crystal; symmetry; case; method; remark; result; measured
Pd4SiGe3; P21/m; at 6 GPa; r2SCAN meta-GGA; -; average DOS within approximately ±0.4 eV of the Fermi level 0.256 states/eV per atom; -
Cu₂ClI; P3m1; -; GFN1-xTB (tight binding); -; electron effective mass 0.29 mₑ; -
B2PAs; P-4m2; -; HSE06 hybrid DFT; -; calculated lowest direct bandgap 2.030 eV; -
RbBiO2; R-3m; -; MACE-MPA-0 (machine-learned potential); -; E_f -1.4 eV/atom; -
TiIrRu₂Si₄; Pm; -; DFT (PBEsol); -; average DOS within approximately ±0.2 eV of the Fermi level 0.419 states/eV per atom; -
CdZn₃S₃Se; P3m1; -; Stillinger-Weber (force field); -; "elastic constant C44 33.29 GPa; Poisson's ratio ν_H in the Hill approximation 0.302; longitudinal sound speed in the polycrystalline material 5.255 km s⁻¹; S-wave velocity of the polycrystalline material 2.796 km s⁻¹; Θ_D (elastic) 333.0 K"; -
MgCdS₂; R3m; +2% (0001) biaxial strain; RPBE; -; volume 26 A^3/atom; -
TaPt₃Se₈; P2/m; +1.2% (100) biaxial strain; PBE+D3(BJ); -; "strain energy 2.320 meV per atom; mean in-plane normal stress in the tension-positive convention 1.492 GPa"; -
GeSi₃C₃Sn; Cm; uniaxial strain ∥ [100]: +2%; r2SCAN meta-GGA; -; calculated band gap 0.3 eV; -
PdCuAl₂; P-3m1; -; DFT (PBE); without LO-TO splitting; highest-frequency Γ mode without LO–TO splitting 263 cm⁻¹; -
HfZr₂CN₂; I4mm; +2.4% (001) biaxial strain; LDA (VWN); -; average DOS within approximately ±0.2 eV of the Fermi level 0.289 states/eV per atom; -
CoNiO₂; P2/m; -2.4% (001) biaxial strain; DFT-LDA; doubtful; average DOS within approximately ±0.4 eV of the Fermi level 0.975 states/eV per atom; -
Cd3Ag5; Pm; -; DFT (PBE); -; average DOS within approximately ±0.2 eV of the Fermi level 0.297 states/eV per atom; -
Th₃Si₂; P4/mbm; +2% (100) biaxial strain; SevenNet-l3i5 (machine-learned potential); without LO-TO splitting; highest-frequency Γ mode without LO–TO splitting 294 cm⁻¹; -
CdSnO3; R32; +2.25% uniaxial strain along [1-100], other dimensions held; DFT (PBEsol); -; electron effective mass 0.14 mₑ; -
NiTa₂O₆; P-1; -; DFT (PBEsol); -; volume 12 A^3/atom; NiTa2O6 (P42/mnm): volume = 11.33 Å³/atom (diffraction)
Bi4S3Te3; -; sheet, +3% uniaxial strain in its plane, at right angles to a shortest lattice vector; DFT (PBEsol); -; calculated lowest direct bandgap 1.056 eV; -
LuNbO₄; P-4m2; P = 8 GPa; DFT (PBE); -; volume 11 A^3/atom; -
Cu₂PbGeSe₄; I-4; -1.5% (001) biaxial strain; PET-OMAD-S (machine-learned potential); -; "strain energy 1.414 meV per atom; mean in-plane normal stress in the tension-positive convention -0.622 GPa"; -
CuAl2B6; R-3m; -; MACE-MPA-0 (machine-learned potential); -; incompressibility 189 GPa; -
SiGe; P3m1; (0001)-plane biaxial strain: +3.6%, cell clamped out of plane; Tersoff (force field); -; lowest zone-center optical phonon frequency (negative if imaginary) 94.50 cm⁻¹; -
MgZnSn₂O₆; R3; (0001)-plane biaxial strain: +2%, cell clamped out of plane; PET-OMat-S (machine-learned potential); -; "strain energy 10.88 meV per atom; mean in-plane normal stress in the tension-positive convention 7.045 GPa"; -
In₃P₂Sb; C222₁; -; PBE+D3(BJ); doubtful: it includes the strain energy of another functional's geometry; energy relative to the I-4m2 ordering -9.949 meV per atom; -
ZnSnO₂; Imma; P = 6 GPa; HSE06@PBE; -; calculated band gap 1.7 eV; -
PtPdSi₂; Pmn2₁; uniaxial strain ∥ [010]: +3%; r2SCAN meta-GGA; -; "unit cell dimension a 3.496 Å; b 5.751 Å; unit-cell parameter c 6.009 Å; density 9.832 g/cm^3; ⟨d_NN⟩ 2.435 Å; shortest Si nearest-neighbour distance 2.432 Å"; -
Hf₂SSe₂Te; P3m1; P = 2 GPa; DFT (PBE); -; average DOS within approximately ±0.2 eV of the Fermi level 0.217 states/eV per atom; -
W₃MoO₁₂; P4; -3% (001) biaxial strain; DFT (PBE); -; "unit cell dimension a 5.132 Å; density 6.373 g/cm^3; ⟨d_NN⟩ 1.813 Å; maximum distance from W to its first-shell neighbors 1.899 Å"; -
WMo3S8; Pmm2; +1.5% biaxial strain in the (010) plane; PBE+D3(BJ); -; "unit cell dimension a 3.197 Å; b 12.03 Å; unit-cell parameter c 5.538 Å; density 5.680 g/cm^3; ⟨d_NN⟩ 2.410 Å; shortest W nearest-neighbour distance 2.408 Å"; -
Pb₂TiFeO₆; P4/mmm; -; DFT (PBEsol); -; magnetic moment per atom 0.3 μB per atom; -
PbGe; F-43m; -; AM05; -; volume 32 A^3/atom; -
trigonal Se; -; -; PET-OMat-S+D3(BJ) (machine-learned potential); -; volume 25 A^3/atom; volume = 26.10 Å³/atom (diffraction)
VO2; Pnnm; on the lattice of MnO2; DFT-LDA; -; magnetic moment per atom 0.0 μB per atom; -